Simulation summary

Sn2CTe6 (C222), external pressure of 2 GPa by DFT-r2SCAN -> volume 40.2 Å3/atom
V (Im-3m), at 20 GPa by PET-OMAD-S (machine-learned potential) -> volume 11.7 Å3/atom [observed: V (Im-3m) at ambient pressure: volume = 13.89 Å³/atom (diffraction)]
GaZnAlO4 (R3m) by DFT-PBEsol -> min. optical phonon freq. at Γ (imag. as negative) 101.3 cm-1
L12 Pt3Sn by DFT-PBEsol -> K_0 232 GPa
Ba3Fe4Ge16 (I4/mmm) by DFT-PBE -> maximum site-projected spin moment 0.420 μB
Mn2Ni4CdGa (R-3m) by vdW-DF-cx -> calculated VBM–CBM gap 0.00 eV
BiSbSTe2 (R3m), +2% biaxial strain parallel to (0001), zero out-of-plane strain by r²SCAN+D4 -> harmonic average of the effective mass of holes over crystal directions 0.668 m₀, E_strained − E_unstrained 7.345 meV/atom, mean in-plane normal stress in the tension-positive convention 1.875 GPa
zinc-blende AlN, +2% biaxial strain parallel to (111), zero out-of-plane strain by DFT-r2SCAN -> E_strained − E_unstrained 13.74 meV/atom, mean in-plane normal stress in the tension-positive convention 10.12 GPa
B2 TiRu by DFT-PBEsol -> K_0 235 GPa
CoAgRu (I4mm) by DFT-PBEsol -> electronic density of states near the Fermi level (within about 0.2 eV) 1.137 states/eV per atom, mean Fermi velocity ⟨v_F⟩ 2.784 10⁵ m/s, spin polarization near E_F -5.20 %, maximum site-projected spin moment 0.184 μB
Y2PdInSn4 (P4/mmm) by TPSS (remark: doubtful: it includes the strain energy of another functional's geometry) -> formation enthalpy -0.61 eV per atom
ordered AlAs0.5Sb0.5 (R3m), +1.6% biaxial strain parallel to (10-10) by DFT (LDA) -> volume 25.8 Å3/atom
Ge2SiN4 (Pm), +3% biaxial strain parallel to (001), zero out-of-plane strain by DFT-PBEsol -> calculated VBM–CBM gap 2.21 eV
galena (PbS) (Fm-3m), ε_[001] = +0.8%, uniaxial by GLLB-SC -> conduction-band effective mass 0.20 m₀ [observed: unstrained PbS (Fm-3m): electron mass = 0.1 m_e]
BaCl2 (P-3m1) by GW (G0W0 from PBE) -> calculated minimum direct band gap 7.304 eV
rhombohedral WS2 by r²SCAN+D3(BJ) -> min. optical phonon freq. at Γ (imag. as negative) 300.1 cm-1, orientationally averaged electronic relative permittivity ε_r,∞ 10.81, n_avg (long-wavelength limit, mean over directions) 3.288 [observed: electronic permittivity = 19 (3R, in the basal plane, 298 K, derived from reflectance at 0.83 um); WS2 (P63/mmc): refractive index = 3.75 (at 1550 nm, in the basal plane, spectroscopic ellipsometry)]